DFT results

[r2SCAN meta-GGA] Bi2LaO6Sc in No. 146, substitutional Si on the Bi site (SiBi) (site 2 of 2), 1/6 substitution (remark: doubtful: the cells may differ in a second way, such as a distortion that only some of them made, so their differences needn't come from the stated change): change in cell volume per atom = -3.748 %
[PBEsol0] silver thiophosphate in No. 31: theoretical width of the largest electronic gap close to EF = 2.785 eV, theoretical energy gap between occupied and unoccupied states = 2.785 eV [measured: band gap = 2.43 eV (powder, diffuse reflectance)]